First-principles data

formula	space group	case	functional	remark	result	expt.
YScSi2O7	C2	neutral O vacancy (site 2 of 4), 33-atom cell	r2SCAN+rVV10	-	computed largest energy gap near the Fermi level 3.188 eV; computed energy of the lowest unoccupied state relative to the highest occupied state 3.188 eV	-
orthorhombic SnHfS4	Imma	chromium at the tin position, substitution level 1/4	HSE	doubtful: the moment doesn't fit the electron count, so bands are partly filled on this k-mesh	computed largest energy gap near the Fermi level 0.641 eV; computed energy of the lowest unoccupied state relative to the highest occupied state 0.000 eV; net spin magnetic moment per cell 2.5 μB; highest spin magnetic moment among all atomic sites 2.974 μB	-
Si3CO8	C2	-	HSEsol	-	computed largest energy gap near the Fermi level 7.756 eV; computed energy of the lowest unoccupied state relative to the highest occupied state 7.756 eV	-
monoclinic GeSiO4	P2_1	neutral oxygen-site vacancy (site 4 of 4), 24-atom host supercell	LDA	-	computed largest energy gap near the Fermi level 4.352 eV; computed energy of the lowest unoccupied state relative to the highest occupied state 4.352 eV	-
SiC	Cm	Ga substituting for Si (site 6 of 6), 1 in 12	HSE	-	computed largest energy gap near the Fermi level 1.031 eV; computed energy of the lowest unoccupied state relative to the highest occupied state 0.000 eV	undoped SiC (hexagonal, P63mc): band gap 3.26 eV
orthorhombic TaSbO5	Amm2	-	HSE06@PBE	-	computed largest energy gap near the Fermi level 3.014 eV; computed energy of the lowest unoccupied state relative to the highest occupied state 3.014 eV	-
rhombohedral ZnCdSeTe	R3m	neutral cadmium-site vacancy, 28-atom host supercell	r²SCAN	doubtful: the moment doesn't fit the electron count, so bands are partly filled on this k-mesh	computed largest energy gap near the Fermi level 1.378 eV; computed energy of the lowest unoccupied state relative to the highest occupied state 0.000 eV	-
theophrastite (H2NiO2)	-	-	LDA+U	-	computed largest energy gap near the Fermi level 2.893 eV; computed energy of the lowest unoccupied state relative to the highest occupied state 2.893 eV	band gap 3.5 eV (powder, UV-Vis diffuse reflectance edge)
orthorhombic TiHfSrPbO6	Pmm2	-	r²SCAN	-	computed largest energy gap near the Fermi level 2.830 eV; computed energy of the lowest unoccupied state relative to the highest occupied state 2.830 eV	-
orthorhombic TiSiO4	Cmmm	neutral oxygen-site vacancy (next to 1 Si and 2 Ti), 24-atom host supercell	GGA-PBE	-	computed largest energy gap near the Fermi level 1.594 eV; computed energy of the lowest unoccupied state relative to the highest occupied state 0.633 eV	-
tetragonal Zn2Mg3O5	I4/mmm	bismuth at the magnesium position (site 1 of 2), substitution level 1/15	r²SCAN	-	computed largest energy gap near the Fermi level 2.167 eV; computed energy of the lowest unoccupied state relative to the highest occupied state 0.000 eV	-
trigonal Cu4Cl3Br	P3m1	sulfur at the chlorine position (site 3 of 3), substitution level 1/12	PBE+D3	-	computed largest energy gap near the Fermi level 0.719 eV; computed energy of the lowest unoccupied state relative to the highest occupied state 0.000 eV	-
trigonal Ca2AsCl	P3m1	-	r²SCAN	-	computed largest energy gap near the Fermi level 2.117 eV; computed energy of the lowest unoccupied state relative to the highest occupied state 2.117 eV	-
SnSi4C5	P3m1	neutral Sn-on-Si antisite (site 4 of 4), 30-atom cell	GGA-PBEsol	-	computed largest energy gap near the Fermi level 0.549 eV; computed energy of the lowest unoccupied state relative to the highest occupied state 0.549 eV	-
rhombohedral AlGaN2	R3m	tin at the gallium position (site 2 of 4), x_Sn = 8.33%	HSE06+D3(BJ)	doubtful: the moment doesn't fit the electron count, so bands are partly filled on this k-mesh	computed largest energy gap near the Fermi level 2.916 eV; computed energy of the lowest unoccupied state relative to the highest occupied state 0.000 eV; net spin magnetic moment per cell 0.778 μB; highest spin magnetic moment among all atomic sites 0.126 μB	-
monoclinic GeSi2N4	Pm	neutral germanium self-interstitial, 42-atom host supercell	r²SCAN	-	computed largest energy gap near the Fermi level 2.146 eV; computed energy of the lowest unoccupied state relative to the highest occupied state 1.351 eV	-
LiMnF3	P6322	neutral F interstitial, 30-atom cell	PBE+U	not the ground state	computed largest energy gap near the Fermi level 3.236 eV; computed energy of the lowest unoccupied state relative to the highest occupied state 0.263 eV	-
V2Cl3Br3	-	sulfur at the chlorine position in a sheet, x_S = 16.7%	r²SCAN	doubtful: the cells may differ in a second way, such as a distortion that only some of them made, so their differences needn't come from the stated change	computed largest energy gap near the Fermi level 0.408 eV; computed energy of the lowest unoccupied state relative to the highest occupied state 0.408 eV	-
monoclinic Al3Ga3As4Bi2	Cm	-	PBE0	-	computed largest energy gap near the Fermi level 1.402 eV; computed energy of the lowest unoccupied state relative to the highest occupied state 1.402 eV	-
MoSTe	R3m	As substituting for S, 14.3% As	rVV10	-	computed largest energy gap near the Fermi level 0.299 eV; computed energy of the lowest unoccupied state relative to the highest occupied state 0.000 eV	-
trigonal W4S7Se	P3m1	neutral sulfur-on-selenium antisite, 48-atom host supercell	HSE06@PBE	-	computed largest energy gap near the Fermi level 1.301 eV; computed energy of the lowest unoccupied state relative to the highest occupied state 1.301 eV	-
rhombohedral Ag2ReCl6	R-3	-	GGA-PBEsol	not the ground state	computed largest energy gap near the Fermi level 0.639 eV; computed energy of the lowest unoccupied state relative to the highest occupied state 0.639 eV	-
In3GaAl2N6	P3m1	-	HSE06@PBE	-	computed largest energy gap near the Fermi level 1.221 eV; computed energy of the lowest unoccupied state relative to the highest occupied state 1.221 eV	-
trigonal Mo2S2SeTe	P3m1	-	B3LYP	-	computed largest energy gap near the Fermi level 1.292 eV; computed energy of the lowest unoccupied state relative to the highest occupied state 1.292 eV	-